At the LAK level, CdCoO2 in P-4m2 (uniaxially strained by +1% along [110]) shows a calculated band-gap energy of 0.0 eV.

At the WC level, LaScO3 (lanthanum scandium oxide) in P3m1 shows an average volume per atom of 14 A^3/atom. In experiments on LaScO3 (Pnma), the volume is 13.31 Å³/atom (diffraction).